Simulation summary

NbN (P63mc) by PET-MAD-S 1.6 (machine-learned potential) -> volume 13.1 A^3/atom [experiment: NbN (Fm-3m): volume = 10.50 Å³/atom (diffraction)]
HfTa2Nb2N5 (I4mm), under biaxial strain of +0.8% in the (001) plane by DFT (PBEsol) -> volume 10.8 A^3/atom
Li2TaNbO6 (R-3), +2% axial strain in the [11-20] direction by MACE-MPA-0 (machine-learned potential) -> volume 11.1 A^3/atom
WMoS2Te2, two-dimensional crystal, both in-plane lattice constants changed by +1.2% by rev-vdW-DF2 -> calculated band-gap energy 1.13 eV
AuCu (P-6m2) by MS2 (remark: doubtful: it includes the strain energy of another functional's geometry) -> ΔEf 0.06 eV atom⁻¹ [experiment: AuCu (P4/mmm): formation enthalpy = -18 kJ/mol (at 320 K, by liquid tin solution calorimetry)]
Sn2SSe (Pmn21) by PET-MAD-S 1.6 (machine-learned potential) (remark: doubtful: it includes the strain energy of another functional's geometry) -> ΔEf -0.47 eV atom⁻¹
Pb2HfSnO6 (P4/m), under biaxial strain of -2.25% in the (001) plane by DFT-LDA -> calculated band-gap energy 2.11 eV
InGa2AlP4 (P-4m2), +1.5% axial strain in the [001] direction by PET-OMat-S (machine-learned potential) -> strain energy 1.255 meV/atom, uniaxial stress (tension positive) 1.225 GPa
Sr2ZrTiO6 (P4/mbm) by DFT (PBE) -> volume 13.3 A^3/atom
Os4GeSi3 (R3), under biaxial strain of +3% in the (11-20) plane by mBJ (remark: doubtful) -> hole effective mass (harmonic mean over directions) 0.768 m₀
Ga5AlP6 (Pm) by PET-OMat-S (machine-learned potential) -> ΔEf -0.46 eV atom⁻¹
GdFe2Si2 (I4/mmm), using the GdRu2Si2 cell parameters by DFT (PBEsol) -> average DOS within approximately ±0.2 eV of the Fermi level 0.762 states/eV per atom, spin polarisation near the Fermi level -0.98 %, maximum site-projected spin moment 6.812 μB